formula & symmetry & case & method & remark & result & measured \\
\hline
germanium(IV) oxide (GeO$_2$) & I4/m, no. 87 & - & GGA-PBEsol & without LO-TO splitting & highest zone-center phonon 799 cm⁻¹ & GeO2 (rutile, P42/mnm): highest zone-centre phonon 870 cm⁻¹ (single crystal, B2g, Raman) \\
mercury(II) telluride (HgTe) & P4$_2$/mnm, no. 136 & - & GGA-PBEsol & - & volume 36.8 Å³ per atom & HgTe (F-43m): volume 33.70 Å³/atom (diffraction) \\
MgCdHgTe3 & Imm2 & - & r²SCAN & - & hole mass (harmonic mean over directions) 0.230 m_e & - \\
BiSc$_2$Se & R$\bar{3}$m, no. 166 & - & HSE & - & density of states within about 0.2 eV of the Fermi level 0.419 states/eV per atom; mean Fermi velocity 5.386 10⁵ m/s; shear modulus (Hill average) 45.51 GPa; Young's modulus (Hill average) 113.6 GPa; elastic constant C11 128.6 GPa; elastic constant C12 36.70 GPa & - \\
YSc3Al4Ge4 & Cm & - & r2SCAN-L & - & formation energy -0.61 eV per atom & - \\
FeAsTe & P2$_1$/c, no. 14 & - & r²SCAN & without LO-TO splitting & highest zone-center phonon 324 cm⁻¹ & - \\
VAg$_3$S$_2$Te$_2$ & Cmm2, no. 35 & - & HSE & - & calculated band gap 1.22 eV & - \\
RhPdZnAl & P4mm & at 12 GPa & HISS & - & calculated band gap 0.00 eV & - \\
Al$_7$InN$_5$AsP$_2$ & Pm, no. 6 & -2% uniaxial deformation along [010] & r2SCAN+D3(BJ)+SOC & - & energy relative to the unstrained cell 3.420 meV/atom; uniaxial stress, positive in tension -4.007 GPa & - \\
NiNb & P4/mmm, no. 123 & - & DFT-LDA & - & density of states within about 0.2 eV of the Fermi level 0.909 states/eV per atom; mean Fermi velocity 4.584 10⁵ m/s & - \\
AISe (AgInSe$_2$) & Pmn2$_1$, no. 31 & - & GGA-PBEsol & - & volume 27.5 Å³ per atom & AgInSe2 (I-42d): volume 27.00 Å³/atom (diffraction) \\
AgInTe2 & I-42d & +0.75% uniaxial strain along [110] & PET-MAD-S 1.6 (machine-learned potential) & - & lowest optical phonon at the zone centre (negative if imaginary) 29.22 cm⁻¹ & - \\